Crystal & Symmetry & System & measured & Method & Remark & Result \\
\hline
half-Heusler NiScSb & - & -0.5% (111) biaxial strain & - & GGA-PBEsol & - & ΔE vs. the undeformed cell 0.730 meV/atom; average of the two in-plane principal stresses (tension taken as positive) -1.181 GPa \\
delafossite copper(I) gallium oxide & - & +1% (0001) biaxial strain & unstrained CuGaO2 (rhombohedral delafossite, R-3m): highest zone-centre phonon 729 cm⁻¹ (Raman spectroscopy) & GGA-PBEsol & without LO-TO splitting & maximum zone-center phonon frequency (no LO-TO splitting) 700 cm⁻¹ \\
NbHfC$_{2}$ & #123 & (1,1) superlattice & - & RPBE & - & average volume per atom 12.0 Å3/atom \\
Zr2HfN3 & P-3m1 & - & - & GGA-PBEsol & - & stiffness matrix element C33 442.2 GPa; stiffness matrix element C44 201.7 GPa; directionally averaged bare plasma frequency 8.356 eV; ω$_{p}$ (basal plane) 8.461 eV; c-axis unscreened plasma energy 8.144 eV; ρ$_{0λ}$ averaged over transport directions 7.194 10⁻¹⁶ Ω m² \\
ZnCu & P63/mmc & - & ZnCu (Pm-3m): resistivity 6 μΩ cm (298 K) & GGA-PBEsol & - & electron-phonon resistivity at 300 K 3.7 uOhm cm \\
GeSiC2 & R3m & -1.2% biaxial strain in the (11-20) plane & - & HSE06@PBE & - & computed lowest direct bandgap 2.863 eV \\
AlGaP$_{2}$ & #115 & - & - & PBE+D3 & - & low-frequency dielectric constant 11.5 \\
Al$_{2}$RuCo & #123 & (1,1) superlattice & - & GGA-PBE & - & in-plane ρ$_{0}$ × λ (⊥ c) 9.671 10⁻¹⁶ Ω m²; ρλ figure of merit for c-axis transport 10.87 10⁻¹⁶ Ω m²; Hill-averaged Poisson ratio 0.258; polycrystalline longitudinal elastic wave velocity v$_{l}$ 6.910 km s⁻¹; transverse acoustic velocity v$_{T}$ in polycrystalline form 3.948 km s⁻¹; Debye temperature (elastic) 560.4 K \\